{"formula": "AgCrZrTe4", "sg": "P2/m", "xc": "SevenNet-l3i5 (machine-learned potential)", "average volume per atom [A^3/atom]": 28.5}
{"formula": "SiS2-type beryllium chloride", "xc": "DFT (LDA)", "average volume per atom [A^3/atom]": 20.2, "expt.": "volume = 22.58 Å³/atom (diffraction)"}
{"formula": "GaGe", "sg": "F-43m", "xc": "optB86b-vdW", "average volume per atom [A^3/atom]": 23.6}
{"formula": "CaZn3O4", "sg": "Amm2", "case": "-2% (010) biaxial strain", "xc": "DFT (LDA)", "average volume per atom [A^3/atom]": 12.8}
{"formula": "MgZn5O6", "sg": "Cm", "case": "-1.5% (001) biaxial strain", "xc": "MACE-MPA-0+D3(BJ) (machine-learned potential)", "average volume per atom [A^3/atom]": 12.0}
{"formula": "Mn3AlC", "sg": "Pm-3m", "case": "under uniaxial strain of -1.6% in the [110] direction", "xc": "DFT-PBE", "average volume per atom [A^3/atom]": 10.9}
{"formula": "Si5C4Ge", "sg": "R3m", "xc": "MACE-MPA-0 (machine-learned potential)", "remark": "doubtful: this method may have relaxed the cell to another structure than the given one", "average volume per atom [A^3/atom]": 12.5}
{"formula": "W3Re", "sg": "Immm", "xc": "DFT-r2SCAN", "average volume per atom [A^3/atom]": 15.7}
{"formula": "GeSiO4", "sg": "C2221", "xc": "DFT (LDA)", "average volume per atom [A^3/atom]": 13.2}
{"formula": "Cd2Cr4O9F2", "sg": "C2/m", "xc": "PBE+U", "average volume per atom [A^3/atom]": 12.1}
{"formula": "GaIn3As4", "sg": "R3m", "xc": "DFT-PBE", "average volume per atom [A^3/atom]": 28.1}
{"formula": "Rb2PdCl4", "sg": "P4/mmm", "xc": "PET-MAD-S 1.6 (machine-learned potential)", "average volume per atom [A^3/atom]": 32.4}
{"formula": "niobium nitride", "sg": "Fm-3m", "xc": "DFT-PBEsol", "average volume per atom [A^3/atom]": 10.6, "expt.": "volume = 10.52 Å³/atom (diffraction)"}
{"formula": "TaNb4N5", "sg": "Amm2", "xc": "MACE-MPA-0 (machine-learned potential)", "average volume per atom [A^3/atom]": 10.9}
{"formula": "Cs2CuNiF6", "sg": "P4/mmm", "xc": "PBE+U", "average volume per atom [A^3/atom]": 15.4}
{"formula": "In4As3N", "sg": "P-43m", "xc": "DFT-PBEsol", "average volume per atom [A^3/atom]": 24.5}
{"formula": "Mg3Sb2", "sg": "P-3m1", "case": "-0.5% biaxial strain in the (11-20) plane", "xc": "MS2", "average volume per atom [A^3/atom]": 25.7, "expt.": "unstrained Mg3Sb2 (P-3m1): volume = 26.18 Å³/atom (diffraction)"}
{"formula": "AsAl3N4", "sg": "P-43m", "xc": "LAK", "average volume per atom [A^3/atom]": 11.8}
{"formula": "MgZnCd2O4", "sg": "Cmc21", "case": "-1.2% biaxial strain in the (010) plane", "xc": "CHGNet 0.3.0 (machine-learned potential)", "average volume per atom [A^3/atom]": 14.4}
{"formula": "zirconia", "sg": "P42/nmc", "case": "-2% (110) biaxial strain", "xc": "rigid-ion Morse (force field)", "remark": "doubtful", "average volume per atom [A^3/atom]": 10.7, "expt.": "unstrained ZrO2 (P42/nmc): volume = 11.16 Å³/atom (diffraction)"}
{"formula": "RuPBr", "sg": "P-6m2", "xc": "DFT (LDA)", "remark": "doubtful", "average volume per atom [A^3/atom]": 18.0}
{"formula": "CaHgOS", "sg": "P63mc", "case": "-1.6% (0001) biaxial strain", "xc": "SevenNet-0 (machine-learned potential)", "average volume per atom [A^3/atom]": 20.1}
{"formula": "hexagonal close-packed osmium", "case": "+2% (11-20) biaxial strain", "xc": "DFT (LDA)", "average volume per atom [A^3/atom]": 14.2, "expt.": "unstrained Os (P63/mmc): volume = 13.98 Å³/atom (diffraction)"}
{"formula": "CsCl-type ScAl", "xc": "optB88-vdW", "average volume per atom [A^3/atom]": 19.1}
{"formula": "copper(I) selenide", "sg": "Pn-3m", "case": "4.5 GPa", "xc": "DFT-PBEsol", "average volume per atom [A^3/atom]": 21.3, "expt.": "Cu2Se (F-43m) at ambient pressure: volume = 16.60 Å³/atom (diffraction)"}
{"formula": "In2Ga6Te3Se5", "sg": "P3m1", "case": "1 GPa", "xc": "PBE+D3(BJ)", "average volume per atom [A^3/atom]": 26.8}
{"formula": "CaMg2Bi2", "sg": "P-3m1", "xc": "DFT-r2SCAN", "average volume per atom [A^3/atom]": 30.1, "expt.": "volume = 29.76 Å³/atom (diffraction)"}
{"formula": "alpha-tin monoxide", "sg": "P4/nmm", "case": "-2.25% (001) biaxial strain", "xc": "PBE+rVV10L", "average volume per atom [A^3/atom]": 17.3, "expt.": "unstrained SnO (P4/nmm): volume = 17.46 Å³/atom (diffraction)"}
{"formula": "Li2IrS3", "sg": "C2/m", "xc": "DFT-PBEsol", "average volume per atom [A^3/atom]": 20.8}
{"formula": "Sb4SSe2Te3", "sg": "Cm", "case": "-2% (001) biaxial strain", "xc": "PET-OMAD-S+D3(BJ) (machine-learned potential)", "average volume per atom [A^3/atom]": 26.4}
{"formula": "MgCd2ZnS4", "sg": "P3m1", "case": "under uniaxial strain of -2.4% in the [11-20] direction", "xc": "DFT-PBE", "remark": "doubtful: the cell isn't fully relaxed", "average volume per atom [A^3/atom]": 23.9}
{"formula": "Al3SbAs2", "sg": "P3m1", "xc": "PET-OMAD-S (machine-learned potential)", "average volume per atom [A^3/atom]": 24.9}